Q: What does HSE12s give for the (10-10) face of hexagonal TaMnGe in P-62m (film thickness 11.1 Å) (remark: doubtful: the result may owe much to the strain of another method's geometry)?
A: The magnetic moment is 0.95 μB/atom.

Task: estimate the PBEsol result for a (100)-oriented film of LaRhSb2 (roughly 13 angstroms thick, using the ordered phase's crystallographic axes, outermost lanthanum atoms replaced by samarium).
Answer: magnetic moment 0.49 μB/atom

Q: What does rev-vdW-DF2 give for a sheet of Mg2VBr6 in C2/m (1 layer)?
A: The magnetic moment is 0.33 μB/atom.

Q: What does PBEsol give for a (001)-oriented film of CeTeCl (about 8 Å thick, with sulfur in place of the outermost tellurium)?
A: The magnetic moment is 0.33 μB/atom.

Q: What does LDA give for the (110) surface of MnPdGa2 in P4/mmm (7.9 Å film)?
A: The magnetic moment is 0.67 μB/atom.

Task: estimate the LDA+U result for the (11-20) face of rhombohedral RbAmO2F2 in R-3m (film thickness 6.3 Å).
Answer: magnetic moment 0.67 μB/atom

Q: What does LDA (VWN) give for the (110) face of CsCl-type MgTb (film thickness 8.0 Å)?
A: The magnetic moment is 3.07 μB/atom.

Q: What does r²SCAN give for the (110) surface of NbRu2Fe in P4/mmm (11.0 Å film)?
A: The magnetic moment is 1.08 μB/atom.

Q: What does PBEsol give for Gd2Co7-type La2Ni7?
A: The magnetic moment is 0.10 μB/atom.
Experiment gives La2Ni7 (P63/mmc) a saturation moment per atom of 0.08556 μB (in a saturating field, 4.2 K, magnetisation extrapolated from high field).

Q: What does r²SCAN give for Fe5Ni6Cu in Cmmm?
A: The magnetic moment is 1.57 μB/atom.

Task: estimate the r2SCAN+rVV10 result for the (110) face of orthorhombic Pt3Ni in Pmmm (film thickness 6.6 Å).
Answer: magnetic moment 0.60 μB/atom

Q: What does PBEsol give for monoclinic GdNi2Al5 in C2/m?
A: The magnetic moment is 0.88 μB/atom.

Q: What does PBEsol+SOC give for rhombohedral NpRh3 in R-3m?
A: The magnetic moment is 0.27 μB/atom.

Task: estimate the HSE06 result for the (001) face of scheelite-type NdAsO4 (film thickness 5.7 Å).
Answer: magnetic moment 0.50 μB/atom

Q: What does r²SCAN give for the (010) face of monoclinic CoNiCu4 in Cm (film thickness 7.4 Å)?
A: The magnetic moment is 0.40 μB/atom.

Task: estimate the WC result for Ni6Co3Cu2Al in Immm.
Answer: magnetic moment 0.60 μB/atom

Task: estimate the r²SCAN result for a (100)-oriented film of Fe5Pt5Pd2 (roughly 12 angstroms thick, using the ordered phase's crystallographic axes, outermost iron atoms replaced by nickel).
Answer: magnetic moment 1.35 μB/atom

Task: estimate the HSE06 result for the (100) face of tetragonal Fe2PtNi in I-4m2 (film thickness 7.3 Å).
Answer: magnetic moment 1.94 μB/atom

Task: estimate the r²SCAN result for the (100) face of tetragonal TaCo3 in I4/mmm (film thickness 3.6 Å).
Answer: magnetic moment 1.10 μB/atom

Task: estimate the r²SCAN result for the (100) face of tetragonal NbMn4P2 in P42/mnm (film thickness 10.0 Å).
Answer: magnetic moment 1.52 μB/atom

Q: What does r2SCAN+D3(BJ) give for the (11-20) surface of SrRhF6 in R-3m (10.8 Å film)?
A: The magnetic moment is 0.12 μB/atom.

Task: estimate the HISS result for orthorhombic CoPd3Ni3 in Imm2.
Answer: magnetic moment 0.85 μB/atom

Task: estimate the WC result for rhombohedral InNiO3 in R3c.
Answer: magnetic moment 0.18 μB/atom

Q: What does HSE06 give for the (100) face of orthorhombic Mn3Ga2Al in Cmmm (film thickness 7.6 Å)?
A: The magnetic moment is 1.91 μB/atom.